DFT results

Calculations on orthorhombic Pd<sub>5</sub>PtSi<sub>3</sub> [Amm2] with PBEsol yield a theoretical electronic band gap of 0.00 eV.
With PBEsol, we obtain for orthorhombic AsBrHgSr [Pmm2] an enthalpy of formation of -0.92 eV/atom.
With PBE+D3, we obtain for a 2D form of ordered Cd<sub>0.5</sub>Hg<sub>0.5</sub>Cl<sub>2</sub> a valence band maximum below the vacuum level of 7.73 eV.
With PET-OMat-S (machine-learned potential), we obtain for monoclinic ordered Cd<sub>0.5</sub>Zn<sub>0.5</sub>WO<sub>4</sub> [P2] (+3% biaxial strain in the (010) plane, other dimensions held) an energy relative to the unstrained structure of 20.02 meV per atom and a direction-averaged in-plane stress σ<sub>ip</sub> (positive for tension) of 7.999 GPa.
With PET-OMat-S (machine-learned potential), we obtain for Ta3W2C5 [R-3m] (remark: without LO-TO splitting) a top zone-centre optical mode of 657 cm⁻¹.
With LDA, we obtain for 2H graphite (C) (+0.5% biaxial strain in the (0001) plane) a V/N of 8.7 Å3/atom. Measurements on unstrained C (P63/mmc) find a volume of 8.82 Å³/atom (diffraction).
Calculations on tetragonal InP<sub>2</sub>Y [P4/mmm] with SevenNet-l3i5 (machine-learned potential) yield an incompressibility of 79 GPa.
With PBE, we obtain for monoclinic NiPt<sub>3</sub>Si<sub>4</sub> [Pm] an enthalpy of formation of -0.63 eV/atom.
With r2SCAN, we obtain for tetragonal O<sub>3</sub>PbTi [P4mm] a static relative permittivity of 39.8. Experimentally, it has a static permittivity of 200 (perovskite, approximate value).
With PW91, we obtain for Li2NbBiO6 [R3] (remark: doubtful: it includes the strain energy of another functional's geometry) an enthalpy of formation of -1.82 eV/atom.
Calculations on Ruddlesden-Popper O<sub>4</sub>Sr<sub>2</sub>Zr [I4/mmm] (+2.4% biaxial strain in the (001) plane) with revTPSS yield a V/N of 16.2 Å3/atom.
Calculations on monoclinic GeO<sub>8</sub>TiZr<sub>2</sub> [Cm] (at 15 GPa) with r2SCAN yield a V/N of 12.1 Å3/atom.
With LDA, we obtain for Ti2SiPb [P-6m2] an enthalpy of formation of -0.22 eV/atom.
Calculations on trigonal ordered MgS<sub>0.5</sub>Se<sub>0.25</sub>Te<sub>0.25</sub> [P3m1] with PBEsol (remark: doubtful) yield a V/N of 25.8 Å3/atom.
Calculations on cubic Ba<sub>2</sub>O<sub>6</sub>OsPb [Fm-3m] (at 3 GPa) with HSE03 yield a magnetic moment per atom of 0.21 μB/atom.
Calculations on L10 NiPt (spins ferromagnetic) with PBEsol yield a lattice parameter a of 2.683 Å, a c-axis lattice parameter of 3.565 Å, a mass density of 16.42 g/cm³ and an average nearest-neighbor distance of 2.603 Å.
Calculations on trigonal ordered Sn<sub>0.5</sub>Ge<sub>0.5</sub>Te<sub>2</sub> [P-3m1] with LDA yield an incompressibility of 57 GPa.
With r2SCAN+D3(BJ), we obtain for γ-GaSe [R3m] (+2% biaxial strain in the (0001) plane) an effective mass of electrons of 0.13 m₀. In experiments on unstrained GaSe (phase not stated), the electron mass is 1.6 m_e (along c).
Calculations on PbSn4S5 [I4/mmm] (-1.5% biaxial strain in the (001) plane) with PBEsol yield a V/N of 23.5 Å3/atom.
With PBEsol, we obtain for trigonal GeNbTa [P3m1] a DOS within ~0.2 eV of E<sub>F</sub> of 0.549 states/eV per atom and a Fermi velocity averaged over the Fermi surface of 4.151 10⁵ m/s.
Calculations on hexagonal AuNiSn<sub>2</sub> [P-6m2] (-1.2% biaxial strain in the (0001) plane) with PBE yield a lattice parameter a of 4.109 Å, a c-axis lattice parameter of 11.02 Å, a mass density of 10.16 g/cm³, an average nearest-neighbor distance of 2.643 Å, a d<sub>min</sub>(Au–first shell) of 2.711 Å and a maximum distance from Au to its first-shell neighbors of 3.121 Å.
Calculations on Zn2As3I [C2/c] (+0.75% uniaxial strain along [010]) with PBE yield a maximum distance from As to its first-shell neighbors of 2.560 Å and an average lateral strain of -0.206 %.
With r2SCAN, we obtain for rhombohedral Pt<sub>4</sub>Y<sub>3</sub> [R-3] a DOS within ~0.4 eV of E<sub>F</sub> of 0.395 states/eV per atom.
With r2SCAN, we obtain for a 2D form of Bi<sub>2</sub>GeTe<sub>4</sub> (-1% uniaxial strain along a shortest lattice vector) (remark: doubtful) an electron affinity χ of 4.13 eV.